{"compound": "pyrite-type CoTe2", "measured": "CoTe2 (Pnnm): band gap 0 eV (a metal, no gap)", "method": "DFT (r2SCAN)", "calculated band gap [eV]": 0.00}
{"compound": "BiSc2F3", "space_group": "Amm2", "method": "r²SCAN+rVV10", "remark": "without spin-orbit coupling", "calculated band gap [eV]": 0.00}
{"compound": "BaFe(AsO4)2", "space_group": "C2/m", "method": "r²SCAN+U", "calculated band gap [eV]": 0.61}
{"compound": "Ni4Pd", "space_group": "Immm", "method": "r²SCAN+rVV10", "calculated band gap [eV]": 0.00}
{"compound": "SrMn2Co2GaAl2As", "space_group": "P4mm", "method": "DFT (r2SCAN)", "calculated band gap [eV]": 0.00}
{"compound": "GeSi", "space_group": "Pmma", "measured": "Si0.5Ge0.5 (alloy, amorphous): optical gap 1.45 eV (film, hydrogenated a-Si,Ge:H, about 50 at.% Ge, glow discharge, Tauc plot)", "method": "hybrid DFT (HSE06)", "calculated band gap [eV]": 0.89}
{"compound": "LaTiAg6", "space_group": "R3m", "method": "DFT (r2SCAN)", "calculated band gap [eV]": 0.00}
{"compound": "TaIrGe", "space_group": "F-43m", "measured": "band gap 1.64 eV (cubic half-Heusler (LiAlSi-type), ceramic, 300 K, UV-vis diffuse reflectance)", "method": "DFT (r2SCAN)", "calculated band gap [eV]": 1.17}
{"compound": "CsFeMoO5", "space_group": "Pnma", "method": "r²SCANh", "calculated band gap [eV]": 3.66}
{"compound": "SiTeSe", "space_group": "P21/m", "method": "HSE06 with spin-orbit coupling", "calculated band gap [eV]": 0.00}
{"compound": "GdInO2", "space_group": "P4/nmm", "method": "DFT (r2SCAN)", "calculated band gap [eV]": 0.00}
{"compound": "Sr2(C2O4)(O2)", "space_group": "Cmmm", "method": "DD-RSH-CAM with spin-orbit coupling", "calculated band gap [eV]": 6.33}
{"compound": "Li3Fe2(P2O7)2", "space_group": "P1", "method": "hybrid DFT (HSE06)", "calculated band gap [eV]": 1.38}
{"compound": "TaMn7Ni8As8", "space_group": "F-43m", "method": "DFT (r2SCAN)", "calculated band gap [eV]": 0.00}
{"compound": "Sc2Zr2O7", "space_group": "Amm2", "method": "DD-r²SCANH with spin-orbit coupling", "calculated band gap [eV]": 5.54}
{"compound": "FeCo2Pd3", "space_group": "Cmmm", "method": "DFT (r2SCAN)", "calculated band gap [eV]": 0.00}
{"compound": "RuO3", "space_group": "Ama2", "method": "r²SCAN+rVV10", "calculated band gap [eV]": 0.58}
{"compound": "Li2MgZnP2", "space_group": "P-4m2", "method": "LAK", "calculated band gap [eV]": 2.26}
{"compound": "CsFeO2", "space_group": "Fd-3m", "method": "r²SCAN+U", "calculated band gap [eV]": 3.92}
{"compound": "Sr4Ca4Ti3Ge5O24", "space_group": "P1", "method": "hybrid DFT (HSE06)", "calculated band gap [eV]": 4.38}
{"compound": "CuCF6", "space_group": "P21", "method": "r²SCAN+rVV10", "calculated band gap [eV]": 2.15}
{"compound": "Ta2OsSi", "space_group": "P42/n", "method": "DFT (r2SCAN)", "calculated band gap [eV]": 0.00}
{"compound": "Au2HfS3", "space_group": "P-1", "method": "r²SCAN+rVV10", "calculated band gap [eV]": 0.79}
{"compound": "HgV2O6", "space_group": "Pbcn", "method": "hybrid DFT (HSE06)", "calculated band gap [eV]": 3.41}